DFT results

r2SCAN run on tetragonal barium gadolinium tantalum oxide finished: density = 7.66 g cm⁻³, ΔE vs. competing phases = -71 meV per atom, cohesion energy = 6.74 eV per atom
r2SCAN+D4 run on zirconium tritelluride (P21/m) finished: bulk modulus K = 29 GPa
r2SCAN run on ZnFe (P4/mmm) finished: maximum local moment m_max = 2.73 μB, magnetisation μ_0M = 1.17 T, absolute value of the spin polarization at E_F = 38 %, energy of the lowest non-ferromagnetic order relative to the ferromagnetic state = 49 meV per magnetic atom
r2SCAN run on (120) Sc20O19 surface (I4/m) (remark: on (120), next to Sc) finished: r²SCAN barrier height ΔE‡ for dissociating adsorbed NH3 = 0.72 eV, DFT-r2SCAN energy of side-by-side NH3 dissociation products = -2.50 eV, energy of the NH3 dissociation transition state with the r2SCAN functional = -0.413 eV
r2SCAN run on (211) CuTh2 surface (I4/mcm) finished: *OH adsorption energy ΔE from r2SCAN = -2.09 eV
r2SCAN+rVV10 run on Cd2CaSb2 (P-3m1) finished: bulk modulus K = 47 GPa
the study of adsorption in HSE06+D4 (starting from r2SCAN+D4's structures) run on (0001) HgSb4Te7 surface (P-3m1) (remark: on one of two sides that nearly tie) finished: CO adsorption energy (HSE06+D4) = -0.10 eV
r2SCAN+U+rVV10 run on (132) Fe3MnO5 surface (Cmcm) finished: surface energy γ = 1.3 J/m^2
the study of doping limits (r2SCAN+rVV10, against HSE06's band edges) run on GaInCu2Te4 (I-4) finished: upper limit of the Fermi level under n-type doping, measured down from the CBM = 0.592 eV, p-type Fermi-level pinning energy above the valence-band maximum = -0.34 eV
r2SCAN run on (001) ditantalum boride surface (I4/mcm) finished: r²SCAN adsorption energy of H = -1.19 eV, *OH adsorption energy ΔE from r2SCAN = -2.279 eV, E_ads(H) − E_ads(OH) (r²SCAN) = 1.09 eV
r2SCAN run on Cu2CdTiSeS3 (Cm) finished: calculated band gap = 0.8 eV
an optimally tuned hybrid (PBE-based) run on CaAl2P2 (P63/mmc) finished: calculated E_g^dir − E_g (optimally tuned hybrid) = 1.60 eV, tuned amount of Fock exchange in the short range = 24.6 %, spread of the WF selected for tuning = 3.07 Å²
r2SCAN run on Ga2CuAgSe4 (I-4) finished: cell volume per atom = 23 A^3/atom
r2SCAN+rVV10 run on (001) Ag2KSbS4 surface (I-42m) finished: ionisation energy = 5.4 eV
r2SCAN+rVV10 run on Cr3TiTe8 (R-3m) finished: density = 6.28 g cm⁻³, ΔE vs. competing phases = 32 meV per atom, cohesion energy = 3.48 eV per atom, DOS at E_F = 0.37 per eV per atom
r2SCAN+rVV10 run on diindium pentatelluride(I) (Cc) finished: cell volume per atom = 35 A^3/atom; vs lab value: In2Te5 (C2/c): volume 35.19 Å³/atom (diffraction)
HSE06 run on Ga2InAs3 (Cc) finished: calculated band gap = 1.0 eV
r2SCAN run on Zn4Ni4Sr3 (I-43m) finished: E_f = -0.2 eV per atom
r2SCAN+U+rVV10 run on Bi2NiMnO6 (C2/c) finished: maximum local moment m_max = 2.71 μB, magnetisation μ_0M = 0.50 T, energy of the lowest non-ferromagnetic order relative to the ferromagnetic state = 13 meV per magnetic atom; vs lab value: Bi2NiMnO6 (C2): saturation moment per atom 0.4 μB (bulk)
r2SCAN+rVV10 run on Tl2TeS4 (C2/m) finished: lowest hole effective mass in any crystal direction = 0.19 m_e, highest hole effective mass in any crystal direction = 1.86 m_e, abs(E_v↑ − E_v↓) = 0.00 eV, separation ΔE between the top valence band and the next lower band at the hole band edge = 1.02 eV
r2SCAN run on BiK3O4 (P-1) finished: cell volume per atom = 19 A^3/atom; vs lab value: volume 18.71 Å³/atom (diffraction)
r2SCAN+rVV10 run on Y2AsO (R-3m) finished: net magnetization = 0.0 μB per atom
a search for hops corrected in HSE06 (with a learned potential, which alone relaxed some or all structures) run on GaSiO3 (P-31m) finished: lowest barrier to long-range interstitial Cu migration with the HSE06 hybrid functional = 0.349 eV
r2SCAN run on Sc2PTe (R-3m) finished: E_f = -1.6 eV per atom
r2SCAN run on Pt3Li (Pm-3m) finished: bulk modulus K = 204 GPa
r2SCAN run on MnPt6Cu (Fm-3m), (111) surface (remark: on the Pt3Cu side of (111), next to Pt) finished: r²SCAN barrier height ΔE‡ for dissociating adsorbed CH4 = 0.77 eV, r2SCAN activation energy for CH4 dissociation from the gas phase = 0.687 eV, energy of the CH4 dissociation transition state with the r2SCAN functional = 0.69 eV
r2SCAN run on Sc3AsS (Pnma) (remark: the magnetic order is undecided) finished: net magnetization = 0.0 μB per atom
HSE06 run on BiCsTe2 (R-3m) finished: calculated direct gap E_g^dir = 1.85 eV, calculated E_gap with SO coupling = 0.79 eV
the study of a defect in HSE06 (with r2SCAN+rVV10's lattice and size correction) run on Bi2Se2S (Pnma), Br(S) defect finished: depth of the defect donor level from the conduction band edge (HSE06 hybrid functional) = 0.03 eV, HSE06 defect acceptor level above the VBM = 1.55 eV, HSE06 trap depth of the deepest defect level, relative to the nearest band edge = 0.03 eV
r2SCAN run on (001) Ce3GeTe2 surface (C2/m) (remark: on (001), with the saddle 0.09 eV below the gas) finished: r2SCAN activation energy for NH3 dissociation from the gas phase = 0.00 eV
r2SCAN run on Zn3Hf (Pm-3m) finished: elastic shear modulus = 40 GPa, modulus of elasticity in tension = 108 GPa
r2SCAN+rVV10 run on Sc2Hf3Ge4 (P21/c) finished: density = 8.91 g cm⁻³, ΔE vs. competing phases = -2 meV per atom, cohesion energy = 5.83 eV per atom, DOS at E_F = 0.56 per eV per atom